r2SCANh run on cuprite (cuprous oxide), +2.4% (111) biaxial strain, out-of-plane dimension fixed finished: calculated E_g^dir = 1.441 eV; vs lab value: unstrained Cu2O (Pn-3m): band gap = 2.17 eV
HSE06@PBE run on tetragonal Cs2FI (P4/mbm) finished: calculated E_g^dir = 4.159 eV
HSE06@PBE run on γ-indium(III) selenide finished: calculated E_g^dir = 1.819 eV; vs lab value: band gap = 1.81 eV (γ)
PBEsol run on Pb2SeTe (P4/mmm) (remark: doubtful: the gap is so narrow that the bands may be crossed or inverted) finished: calculated E_g^dir = 0.101 eV; vs lab value: PbSe0.5Te0.5 (alloy, Fm-3m): band gap = 0.3 eV (300 K, optical gap)
HSE06@PBE run on monoclinic Ga4PAs3 (Pm), at 2 GPa finished: calculated E_g^dir = 1.587 eV; vs lab value: Ga4PAs3 (alloy, F-43m): band gap = 1.72 eV (film, photoluminescence)
vdW-DF-cx run on tetragonal Mg2SnSiN4 (I-4), -3% (001) biaxial strain finished: calculated E_g^dir = 2.614 eV
PBE0@PBE run on monoclinic Tl3AsSe2S (Cm), under uniaxial strain of -1.6% in the [001] direction finished: calculated E_g^dir = 2.076 eV
BLYP run on monoclinic WPbSi2O8 (Pm) finished: calculated E_g^dir = 0.693 eV